With r2SCANh, we obtain for tetragonal SrAl₂S₄ (I422) (fixed BaAl₂S₄ cell) a calculated lowest direct bandgap of 4.979 eV.
With HSEsol, we obtain for tetragonal K₂SrMgP₂ (P-4m2) (fixed K₂CaMgP₂ cell) a calculated lowest direct bandgap of 2.281 eV.
Calculations on orthorhombic ScInN₂ (Cmmm) with evGW0@r2SCAN yield a calculated lowest direct bandgap of 2.305 eV.
Calculations on trigonal AsSeCl (P3m1) (+3% equibiaxial strain in (0001)) with r2SCAN+D3(BJ) yield a calculated lowest direct bandgap of 1.232 eV.
With GW (G0W0 from PBEsol), we obtain for tetragonal KCaAs (P4/nmm) a calculated lowest direct bandgap of 2.335 eV.
Calculations on trigonal NaHgInBr₆ (P312) with HSE06 hybrid DFT yield a calculated lowest direct bandgap of 3.151 eV.
Calculations on orthorhombic In₂Ga₃P₂As₃ (Imm2) (-2% equibiaxial strain in (001)) with r2SCAN meta-GGA yield a calculated lowest direct bandgap of 0.815 eV.
Calculations on tilasite (CaMgAsO₄F) (at 8 gigapascals) with HSE06 hybrid DFT yield a calculated lowest direct bandgap of 6.734 eV.
With PBEsol+D3, we obtain for tetragonal GaO (I4/mmm) a calculated lowest direct bandgap of 1.462 eV.
With HSE06 hybrid DFT, we obtain for orthorhombic SrCaMgBiSb (Cmc2₁) a calculated lowest direct bandgap of 1.180 eV.
When Zn0.75Mg0.25S (alloy, P63mc) is measured, the band gap is 3.95 eV (film, 300 K, optical transmission). Calculations on trigonal MgZn₃S₄ (P3m1) with DFT (PBEsol) yield a calculated lowest direct bandgap of 2.217 eV.
Calculations on monoclinic Hg₃In₃As₂PSe₃ (Cm) (+3% equibiaxial strain in (010)) with HISS+SOC yield a calculated lowest direct bandgap of 0.346 eV, a total energy per atom referenced to zero strain of 22.02 meV atom⁻¹ and a mean in-plane stress σ_∥ (positive = tensile) of 3.871 GPa.
Measurements on unstrained ZnIn2Te4 (I-4) find a smallest direct gap of 1.87 eV (reflectivity). Calculations on defect chalcopyrite ZnIn₂Te₄ (fixed CdIn₂Te₄ cell) with DD-r2SCANH yield a calculated lowest direct bandgap of 1.872 eV.
As measured, SiC (cubic, F-43m) at ambient pressure has a smallest direct gap of 6.0 eV (300 K). Calculations on 6H-SiC (P63mc) (at 2.5 GPa) with DD-RSH-CAM yield a calculated lowest direct bandgap of 4.395 eV.
Calculations on monoclinic K₂Al₂Se₃Te (C2) (fixed Ag₂Al₂Se₃Te cell) with r2SCAN+D3(BJ)-ATM yield a calculated lowest direct bandgap of 3.100 eV.
With DD-PBE0, we obtain for Ba3SeTe2 (P-3m1) a calculated lowest direct bandgap of 2.933 eV.
With optPBE-vdW, we obtain for YSc2InN4 (Pmm2) (+2% biaxial strain in the (010) plane, other dimensions held) a calculated lowest direct bandgap of 0.723 eV.
With DD-PBE0, we obtain for monoclinic Rb₂GaScO₄ (P2/m) a calculated lowest direct bandgap of 5.566 eV.
Calculations on tetragonal RbTl₂NbSe₄ (I-42m) (at 1 gigapascals) with HSE06 hybrid DFT yield a calculated lowest direct bandgap of 2.700 eV.
Calculations on orthorhombic Ga₅P₃Se₃ (Pmm2) with GLLB-SC yield a calculated lowest direct bandgap of 1.714 eV.
Calculations on monoclinic LaSeO₃F (P2₁/m) with r2SCAN meta-GGA yield a calculated lowest direct bandgap of 4.743 eV.
With HSE06 hybrid DFT, we obtain for trigonal LiLaS₂ (P-3m1) (fixed LiYS₂ cell) a calculated lowest direct bandgap of 2.587 eV.
Calculations on monoclinic LaLuY₂O₆ (Pm) with WC yield a calculated lowest direct bandgap of 3.937 eV.
With HSE06+D3, we obtain for monoclinic C₂H₆Zn (P2₁/c) (at 0.5 gigapascals) a calculated lowest direct bandgap of 5.739 eV.
With DFT-LDA, we obtain for orthorhombic Sr₂SiO₄ (Fddd) a calculated lowest direct bandgap of 4.229 eV.
With PBEsol0, we obtain for hexagonal Cd₂HgS₃ (P6₃mc) a calculated lowest direct bandgap of 1.940 eV.
Calculations on orthorhombic BaCaBi₂O₄I₂ (Amm2) (+2% equibiaxial strain in (001)) with HSE06 hybrid DFT yield a calculated lowest direct bandgap of 4.063 eV.
Calculations on monoclinic Na₂Ga₂Se₃Te (C2) with SCAN0 yield a calculated lowest direct bandgap of 3.538 eV.
With RS-DDH, we obtain for tetragonal Sr₂SSe (P4/mmm) (-0.75% equibiaxial strain in (110)) a calculated lowest direct bandgap of 3.589 eV.
Calculations on B3P2Sb (P3m1) (-0.5% biaxial strain in the (0001) plane) with DFT (PBEsol) (remark: doubtful: the gap is so narrow that the bands may be crossed or inverted) yield a calculated lowest direct bandgap of 1.636 eV.
Calculations on tetragonal InAl₂P₂As (I-4m2) with HSE06 hybrid DFT yield a calculated lowest direct bandgap of 2.512 eV.
With HISS, we obtain for trigonal Cd₂HgZnTe₄ (P3m1) ([0001]–[11-20] shear strain: +6.75%) a calculated lowest direct bandgap of 1.279 eV, a total energy per atom referenced to zero strain of 7.115 meV atom⁻¹ and a τ of 1.014 GPa.